Simulation summary

Hf₃ZrNb₂N₆ [P3m1], -1.2% biaxial strain parallel to (0001) by PET-OMat-S (machine-learned potential) -> energy relative to the unstrained structure 3.856 meV per atom, average of the two in-plane principal stresses (tension taken as positive) -4.498 GPa
Sn₂SbS₂I₃ [Cmc2₁] by rev-vdW-DF2 -> unit cell dimension a 4.296 Å, b 14.39 Å, unit cell dimension c 16.54 Å, theoretical density 5.224 g/cc, avg. NN distance rNN 2.782 Å; vs experiment: Sn2SbS2I3 (orthorhombic, Cmcm): density = 5.44 g/cm³ (calculated from X-ray cell)
GaAl₇P₈ [Pm] by r2SCAN (remark: without LO-TO splitting) -> ω_max(Γ) 439 cm⁻¹
Hf2ZrSnSe8 [I-42m] by optB88-vdW -> directional harmonic mean hole mass ⟨1/mh*⟩⁻¹ 0.453 mₑ
HfZrNbN₃ [I4mm], +1% biaxial strain parallel to (110) by LDA (remark: doubtful: the average over energy may be far from the value at the Fermi level itself, and can even change the other way) -> DOS within ~0.2 eV of EF 0.324 states/eV per atom
wurtzite magnesium oxide by r2SCAN+D3(BJ) -> volume 11.6 Å³/atom; vs experiment: MgO (Fm-3m): volume = 9.34 Å³/atom (diffraction)
ZnCd3Se4 [I-42m], -2.4% uniaxial strain along [110] by PBE+D3(BJ) -> unit cell dimension a 6.363 Å, unit cell dimension c 9.244 Å, theoretical density 6.380 g/cc, avg. NN distance rNN 2.616 Å, distance from zinc to the closest atom in its first coordination shell 2.546 Å, maximum first-shell bond length around zinc 2.571 Å
beta-magnesium pyrophosphate [C2/m], +0.8% biaxial strain parallel to (001) by PBEsol -> maximum first-shell bond length around phosphorus 1.582 Å, lattice strain perpendicular to the (001) planes -0.685 %
FeCo₂Sn₃ [Cmmm], +1% uniaxial deformation along [100] by PBE -> DOS within ~0.2 eV of EF 1.025 states/eV per atom, spin polarisation near the Fermi level -54.22 %, largest atomic spin magnetic moment 1.500 Bohr magnetons
TiHfC₂ [R3m] by PBE -> me* 0.52 mₑ
InGaAlSb₃ [P3m1] by LDA (remark: doubtful: it includes the strain energy of another functional's geometry) -> formation energy from the elements -0.10 eV/atom
K₂CuMnF₆ [P4mm] by r2SCAN -> magnetic moment per atom 0.00 μ_B/atom
ZrTi3Mo4Si8 [C2] by PBEsol -> volume 15.0 Å³/atom
Sr2MnFeO6 [Fm-3m] by PBE (remark: doubtful) -> DOS within ~0.2 eV of EF 0.257 states/eV per atom, spin polarisation near the Fermi level 55.61 %
CaCo₂O₄ [Cmcm] by r2SCAN -> formation energy from the elements -1.80 eV/atom
AlB2-type VB2 [P6/mmm], -3% biaxial strain in the (0001) plane, other dimensions held by r2SCAN -> DOS within ~0.2 eV of EF 0.367 states/eV per atom, Fermi velocity averaged over the Fermi surface 5.338 10⁵ m/s, energy relative to the unstrained structure 39.60 meV per atom, average of the two in-plane principal stresses (tension taken as positive) -28.77 GPa